We ran PET-OMat-S (machine-learned potential) on dhcp Au and found that its bulk modulus B_0 is 132 GPa. In experiments on Au (Fm-3m), the bulk modulus is 173.2 GPa (300 K). When NTiZr [Pmn2_1] is calculated with PET-OMat-S (machine-learned potential), the bulk modulus B_0 is 178 GPa. We ran SevenNet-l3i5 (machine-learned potential) on CoRu [Pm-3m] (remark: doubtful: the cell is unstable against strain in DFT) and found that its bulk modulus B_0 is 262 GPa. When Al5GaN6 [R3] is calculated with PBE, the bulk modulus B_0 is 191 GPa. When As2CdK2Zn [P-6m2] is calculated with PET-OMat-S (machine-learned potential), the bulk modulus B_0 is 27 GPa. When Co4HfSi4Zr [Cmmm] is calculated with PET-OMat-S (machine-learned potential), the bulk modulus B_0 is 180 GPa. When HfW [Cmmm] is calculated with PBE, the bulk modulus B_0 is 182 GPa. We ran PBEsol on zinc blende BeSe and found that its bulk modulus B_0 is 79 GPa. Measurements on BeSe (F-43m) find a bulk modulus of 92 GPa (zincblende). We ran SevenNet-l3i5 (machine-learned potential) on GeSi3O8 [Immm] and found that its bulk modulus B_0 is 258 GPa. When ordered HgSe0.5Te0.5 [P-4m2] is calculated with PBE, the bulk modulus B_0 is 38 GPa. When SbI3 [P-31m] is calculated with PET-OMAD-S+D3(BJ) (machine-learned potential), the bulk modulus B_0 is 18 GPa. When N5Sc4Y [C2/m] is calculated with PET-MAD-S 1.6 (machine-learned potential), the bulk modulus B_0 is 179 GPa. When GeO3Sn [Pm-3m] is calculated with PBEsol, the bulk modulus B_0 is 171 GPa. We ran PET-MAD-S 1.6 (machine-learned potential) on GaN3Sc2 [Immm] (constrained to the Sc2InN3 lattice) and found that its bulk modulus B_0 is 143 GPa. We ran GFN1-xTB (tight binding) on zinc blende InN and found that its bulk modulus B_0 is 78 GPa. Measurements on InN (P63mc) find a bulk modulus of 125.5 GPa (powder, x-ray diffraction in a diamond-anvil cell). When GaBN2 [R3m] is calculated with PBEsol, the bulk modulus B_0 is 246 GPa. We ran PBEsol on FNa2Se2Y [Cmmm] and found that its bulk modulus B_0 is 48 GPa. We ran PBE on In3La [P4/mmm] (constrained to the Li3La lattice) and found that its bulk modulus B_0 is 55 GPa. When CGe3 [P3m1] is calculated with GFN1-xTB (tight binding), the bulk modulus B_0 is 95 GPa. We ran vdW-DF-C09 on open-framework Si (Si24) and found that its bulk modulus B_0 is 79 GPa. Measurements on it find a bulk modulus of 91 GPa (powder, synchrotron X-ray diffraction in a diamond anvil cell). When BaZr2O5 [C2/m] is calculated with rigid-ion Morse (force field), the bulk modulus B_0 is 129 GPa. We ran PET-OMat-S (machine-learned potential) on Mo6NdTe8 [R-3] and found that its bulk modulus B_0 is 57 GPa. When B7Hf6Ta [C2/m] is calculated with PET-OMat-S (machine-learned potential), the bulk modulus B_0 is 169 GPa. We ran SevenNet-l3i5 (machine-learned potential) on spinel MnNi2O4 (remark: not the ground state) and found that its bulk modulus B_0 is 150 GPa. We ran PBE+D3(BJ) on 2H-AsIn and found that its bulk modulus B_0 is 54 GPa. When AsIn (F-43m) is measured, the bulk modulus is 57.9 GPa (from measured elastic constants). We ran PBEsol on NSc [P6_3mc] (constrained to the InN lattice) and found that its bulk modulus B_0 is 101 GPa. Experimentally, NSc (Fm-3m) has a bulk modulus of 221 GPa (powder, synchrotron XRD in a diamond anvil cell to 53.9 GPa). We ran MACE-MPA-0 (machine-learned potential) on Al3IrNiRu [P3m1] and found that its bulk modulus B_0 is 208 GPa. We ran PET-OMat-S (machine-learned potential) on C5Si4Ti [P3m1] and found that its bulk modulus B_0 is 191 GPa. When Si8VW3 [C2/m] is calculated with PET-OMat-S (machine-learned potential), the bulk modulus B_0 is 203 GPa. When ordered HgTe0.5S0.5 [R-3m] is calculated with PET-OMat-S (machine-learned potential), the bulk modulus B_0 is 52 GPa. We ran PBE on Sc [Fm-3m] and found that its bulk modulus B_0 is 51 GPa. Measurements on Sc (α, close-packed hexagonal, P63/mmc) find a bulk modulus of 56.6 GPa (300 K). We ran PET-OMAD-S+D3(BJ) (machine-learned potential) on ordered InTe0.5Se0.5 [R3m] and found that its bulk modulus B_0 is 34 GPa.